YBiO2S (space group P3m1), on the lattice of LaBiO2S by LC-ωPBE → calculated band gap E_g 7.77 eV
VCo3S4 (space group P-43m, No. 215) by BEEF-vdW → calculated band gap E_g 0.00 eV
antifluorite dilithium telluride by DFT-HSE06 → calculated band gap E_g 3.16 eV
Zr3Cu4Ga2 (space group P-62m, No. 189) by DFT-HSE06 → calculated band gap E_g 0.00 eV
MgMn3STe3 (space group Amm2, No. 38) by WC (remark: not the ground state) → calculated band gap E_g 0.20 eV
RbScO2 (space group P63/mmc, No. 194), P = 3 GPa by DFT-HSE06 → calculated band gap E_g 5.10 eV
alpha-PbO2-type SnO2 (space group Pbcn) by DFT-PBEsol → calculated band gap E_g 1.25 eV [measured: SnO2 (Pbcn): band gap 3.74 eV (film, optical transmission)]
HgPb3S3Se (space group R3m, No. 160) by LAK → calculated band gap E_g 0.94 eV
Ti6SeO5 (space group P-62m, No. 189), -1% isotropic strain within the (10-10) plane by DFT-HSE06 → calculated band gap E_g 0.00 eV
Al2S2Se (space group Imm2), on the lattice of Ga2S2Se by HISS → calculated band gap E_g 2.49 eV
Ti2FeIr2NiAl2 (space group P-4m2, No. 115) by DFT-HSE06 → calculated band gap E_g 0.00 eV
CdLa3O (space group Pm-3m) by DFT-HSE06 → calculated band gap E_g 0.00 eV